Computed values

Compound; Space group; Theory; V/N [Å^3/atom]; expt.
Ag₅Sr; P6/mmm; CHGNet 0.3.0 (machine-learned potential); 22; volume = 21.47 Å³/atom (diffraction)